First-principles data

A neutral tellurium monovacancy (V_Te) in magnesium cadmium zinc telluride (MgCdZn2Te4) [#82] (Te-rich conditions) was studied in r²SCAN+rVV10, where its formation enthalpy equals 3.23 eV.
zinc beryllium oxide (ZnBeO2) [#122] was studied in r²SCAN (on a learned potential's structures, which DFT didn't relax again where its forces were small, with any size correction from that potential's own relaxations), where its E_m (Cu_i, lowest-barrier path) equals 0.92 eV.
The (213) surface plane of calcium lanthanum telluride (CaLa2Te4) [#122] was studied in r²SCAN+rVV10, where its specific surface energy equals 0.66 J m⁻².
Within r²SCAN+U, thulium manganese oxide (TmMnO3) [#62] is found to have a V/N of 11.0 Å^3/atom.
CsGe4Li12Na3O16 [#87] was studied in DD-r²SCANH with spin-orbit coupling, where its computed band gap equals 7.92 eV.
NiRuGa2 intermetallic [#123] was studied in DFT (r2SCAN), where its compression modulus equals 203 GPa.
The (013) surface plane of zirconium manganese germanide (ZrMnGe) [#62] was studied in DFT (r2SCAN), where its specific surface energy equals 1.89 J m⁻².
Within DFT (r2SCAN), the (010) surface of Ti5VC3 [C2/m] is found to have an electron work function of 3.45 eV.
titanium vanadium iodide (TiVI6) [#146] was studied in hybrid DFT (HSE06), where its computed direct gap E_g^dir equals 1.34 eV and its bandgap calculated with spin–orbit coupling (SOC) equals 1.28 eV.
Within DFT (r2SCAN), interstitial C in Pt5Ge [C2/m] is found to have an E_bind (single C interstitial) of -1.76 eV, a ΔV on adding one C atom of 11.1 Å³ and a net spin moment change of the simulation cell after inserting one carbon atom of 0.00 μ_B.
Within DFT (r2SCAN), Pd2Tl intermetallic [#62] is found to have a net magnetization of 0.00 μ_B/atom.
ThCuPO [P4/nmm] was studied in r²SCAN+rVV10, where its compression modulus equals 150 GPa.
Within DFT (r2SCAN), tantalum vanadium boride (TaVB3) [#63] is found to have a net magnetization of 0.00 μ_B/atom.
platinum tin telluride (PtSnTe) [#29] was studied in DFT (r2SCAN), where its formation energy per atom equals -0.56 eV atom⁻¹.
Experiment gives GeO2 (P3121) a band gap of 6.6 eV (hexagonal, quartz type). Within hybrid DFT (HSE06), alpha-quartz GeO2 is found to have a computed band gap of 5.48 eV.
The (10-12) surface plane of lanthanum nickel boride (LaNi4B) [#191] (treated as non-magnetic) was studied in DFT (r2SCAN), where its electron work function equals 3.67 eV.
The (112) surface plane of Hf2CoCuSn2 intermetallic [#122] (treated as non-magnetic) was studied in DFT (r2SCAN), where its specific surface energy equals 1.84 J m⁻².
The (131) surface of Sc6SbSe5 [C2/m] was studied in DFT (r2SCAN), where its electron work function equals 3.03 eV.
Within derived from HSE06, and from the study of doping limits (r²SCAN+rVV10, against HSE06's band edges), stannite CuInSe4Zn2 is found to have a doping-limit window width of 0.94 eV.
Within DFT (r2SCAN), niobium vanadium carbide (Nb3VC4) [#65] is found to have a G of 210 GPa and a tensile modulus of 506 GPa.
The (310) surface plane of gallium aluminum phosphide (GaAl3P4) [#215] was studied in DFT (r2SCAN), where its specific surface energy equals 1.29 J m⁻².
a (101)-oriented Cd2P4SiSn surface [#82] was studied in r²SCAN+rVV10, where its specific surface energy equals 0.93 J m⁻².
Zr5Sn3 [P63/mcm] was studied in DFT (r2SCAN), where its V/N equals 22.8 Å^3/atom.
cesium strontium fluoride (Cs3Sr2F7) [#139] was studied in PBEsol ΔSCF, scaled to measurement, where its estimated position of the lowest-energy 4f–5d absorption of trivalent cerium equals 4.11 eV.
The (011) surface plane of lithium lanthanum molybdenum oxide (LiLa2MoO6) [#14] was studied in r²SCAN+U, where its anion-site hydrogen adsorption energy ΔE_ads equals -0.62 eV.
Within r²SCAN+rVV10, cobalt scandium telluride (CoScTe) [#216] is found to have a formation energy per atom of -0.78 eV atom⁻¹.
scandium oxide (Sc5O2) [#15] was studied in r²SCAN+rVV10, where its formation energy per atom equals -1.83 eV atom⁻¹.
Within r²SCANh, RbTlSe3 [P21/c] is found to have a computed band gap of 1.74 eV.
P4SY5 [#139] was studied in r²SCAN+rVV10, where its formation energy per atom equals -2.02 eV atom⁻¹.
Within DFT (r2SCAN), Nd4CuTe3 [Cmmm] is found to have a crystal density of 6.88 g cm⁻³, an energy relative to competing phases of 37 meV atom⁻¹ and an electronic density of states at the Fermi level N(E_F) of 0.68 per eV per atom.
scandium cobalt antimonide (Sc3CoSb2) [#62] was studied in DFT (r2SCAN), where its elongation of the equilibrium morphology equals 1.07, its flatness of the Wulff construction equals 1.008, its proportion of the equilibrium particle surface occupied by the dominant facet type equals 26 %, its weighted surface energy of the Wulff shape equals 1.04 J m⁻², its formation energy at a particle size of 5 nm equals -0.628 eV atom⁻¹ and its Wulff shape sphericity Ψ equals 0.94.
Within DFT (r2SCAN), scandium niobium nitride (ScNbN2) [#194] is found to have a G of 203 GPa and a tensile modulus of 491 GPa.